First-principles data

Compound & Space group & Case & expt. & Method & Remark & Result \\
\hline
Se3S5 & P1 & - & - & PBEsol+D3 & doubtful: it includes the strain energy of another functional's geometry & mixing energy relative to Se and S in the C2/c structure 34.08 meV per atom \\
SrZnGa$_{2}$ & Cmcm, #63 & - & - & r²SCAN+D3(BJ) & - & DOS near E$_{F}$ (about ±0.2 eV) 0.315 states/eV per atom \\
MgFeRh$_{4}$Al$_{2}$ & P4/mmm, #123 & zinc atom occupying an aluminum lattice site (site 1 of 2), sublattice concentration 1/8 & - & GGA-PBEsol & - & substitution energy E$_{sub}$ 1.57 eV \\
Sc$_{4}$RhPd$_{2}$Ga (10$\bar{1}$0) surface & R$\bar{3}$m, #166 & 4.0 Å thick film & - & MACE-MPA-0 (machine-learned potential) & - & surface energy 1.29 J m-2 \\
KCu$_{2}$NbSe$_{4}$ & Pm, #6 & arsenic atom occupying a selenium lattice site (next to 1 Cu and 1 Nb), sublattice concentration 1/16 & - & PBE0 & doubtful & computed largest eigenvalue gap in the neighborhood of the Fermi level 1.698 eV \\
Rb2TiBr4I2 & C2/m & - & - & r²SCAN & doubtful & average electron effective mass 2.05 m₀ \\
NiAuAgIn2 & P3m1 & (11-20) surface, 6.6 Å film & - & HSE06 & - & DOS near E$_{F}$ (about ±0.2 eV) 0.480 states/eV per atom \\
MgZn2O3 & P-3m1 & (11-20) surface, 4.5 Å film & MgZn2O3 (alloy, P63mc): band gap = 3.99 eV (film, optical transmission) & HSE06 & - & computed smallest valence-to-conduction band gap at the same k-point 1.311 eV \\
Ta$_{6}$Mo & - & slab model of the (10$\bar{1}$1) surface, t$_{film}$ ≈ 8 Å, surface ∥ parent {653}_cubic, outermost Ta → V & - & HSE12s & - & magnetic moment per atom 0.25 μ_B/atom \\
InPd2SbBi & C2/m & - & - & HSE06 & - & V/N 22.6 Å³ per atom \\
Zr$_{2}$N$_{2}$O & Immm, #71 & vanadium atom occupying a zirconium lattice site, ε$_{biaxial}$ = +3%, strain plane (100) in the ordered-cell basis, V doping level 25% & - & GGA-PBEsol & - & total spin moment m$_{s}$ of the cell 1 Bohr magnetons; largest on-site spin moment 0.899 Bohr magnetons \\
MgZrIrAl & F$\bar{4}$3m, #216 & tantalum atom occupying a zirconium lattice site, sublattice concentration 1/8 & - & mBJ & doubtful & total spin moment m$_{s}$ of the cell 0.285 Bohr magnetons; largest on-site spin moment 0.020 Bohr magnetons \\
CoAs$_{2}$O$_{6}$ (11$\bar{2}$0) surface & P$\bar{3}$1m, #162 & 7.2 Å thick film & - & PBEsol+SOC & not the ground state; doubtful: it includes the strain energy of another functional's geometry & surface energy 1.24 J m-2 \\
Sc$_{3}$BiTe$_{2}$ (110) surface & I4/mmm, #139 & 8.8 Å thick film & - & r²SCAN & - & computed bandgap 0.00 eV \\
Sr$_{2}$RhGa$_{6}$ (10$\bar{1}$0) surface & P$\bar{3}$m1, #164 & 10.4 Å thick film & - & PBEsol+DMFT & - & computed bandgap 0.00 eV \\
Sc$_{2}$TiPt$_{9}$ & P4/mmm, #123 & - & - & LAK & - & DOS near E$_{F}$ (about ±0.4 eV) 0.495 states/eV per atom \\
Mg6FeO8 & Fm-3m & - & - & GGA-PBEsol & - & a-axis length 8.353 Å \\
Ca2MgZn4Ge3 & P-4m2 & neutral Ca vacancy, 30-atom cell & - & GGA-PBEsol & - & DOS near E$_{F}$ (about ±0.4 eV) 0.256 states/eV per atom \\
Nb2Rh9Zn & P4/mmm & neutral Nb-on-Zn antisite, 48-atom cell & - & HSE06 & - & DOS near E$_{F}$ (about ±0.4 eV) 0.494 states/eV per atom \\
MgMnHfSe$_{4}$ & Imma, #74 & bismuth atom occupying a manganese lattice site, sublattice concentration 1/4 & - & PBEsol+DMFT & - & largest long-lived d-shell local moment in the paramagnetic state 4.798 Bohr magnetons; largest instantaneous d-shell magnetic moment 4.819 Bohr magnetons \\
IrRh$_{2}$CoAl$_{4}$ (10$\bar{1}$0) surface & R$\bar{3}$m, #166 & 6.0 Å thick film & - & GGA-PBEsol & - & DOS near E$_{F}$ (about ±0.2 eV) 0.532 states/eV per atom; spin polarisation near the Fermi level -11.79 %; largest on-site spin moment 0.755 Bohr magnetons \\
RbCd4P2As & R-3m & - & - & AM05 & doubtful: it includes the strain energy of another functional's geometry & enthalpy of formation -0.18 eV atom⁻¹ \\
C2CrNb2W & No. 99 & neutral C_i, 24-site supercell & - & r²SCAN & - & DOS near E$_{F}$ (about ±0.4 eV) 0.484 states/eV per atom \\
Ti2Fe & I4/mmm & (110) surface, 8.3 Å film & - & LDA & doubtful: it includes the strain energy of another functional's geometry & surface energy 2.21 J m-2 \\
Fe$_{2}$Co$_{2}$Al (0001) surface & R$\bar{3}$m, #166 & 4.1 Å thick film & - & r²SCAN & - & DOS near E$_{F}$ (about ±0.2 eV) 0.759 states/eV per atom; spin polarisation near the Fermi level -37.68 %; largest on-site spin moment 3.048 Bohr magnetons \\
SrNi$_{4}$O$_{8}$ & R$\bar{3}$m, #166 & germanium atom occupying an oxygen lattice site (site 2 of 2), sublattice concentration 1/16 & - & vdW-DF2 & doubtful: it includes the strain energy of another functional's geometry & substitution energy E$_{sub}$ -0.26 eV \\
ZrPd5In4 & P4/mmm & - & - & GGA-PBEsol & - & lowest zone-centre optic mode frequency (negative when imaginary) 38.40 cm^-1 \\
lanthanum scandium oxide (11$\bar{2}$0) surface & P$\bar{6}$m2, #187 & 8.9 Å thick film & bulk LaScO3 (Pnma): band gap = 6.0 eV (onset of optical conductivity) & r²SCAN & - & computed smallest valence-to-conduction band gap at the same k-point 1.569 eV \\
LaPtPdIn (11$\bar{2}$0) surface & P$\bar{6}$m2, #187 & 11.5 Å thick film & - & optB88-vdW & doubtful: it includes the strain energy of another functional's geometry & surface energy 1.18 J m-2 \\
La$_{2}$NiTiO$_{6}$ (11$\bar{2}$0) surface & R$\bar{3}$, #148 & 5.6 Å thick film & - & HISS & not the ground state & electron affinity (EA) 1.67 eV \\
Cu2SnTe3 & Cm & Au substituting for Cu, 1 in 10 & - & MS1 & - & DOS near E$_{F}$ (about ±0.4 eV) 0.200 states/eV per atom \\
TaNb$_{2}$Mo$_{3}$ (101) surface & P4/mmm, #123 & 12.1 Å thick film & - & HSE06 & - & DOS near E$_{F}$ (about ±0.2 eV) 0.712 states/eV per atom \\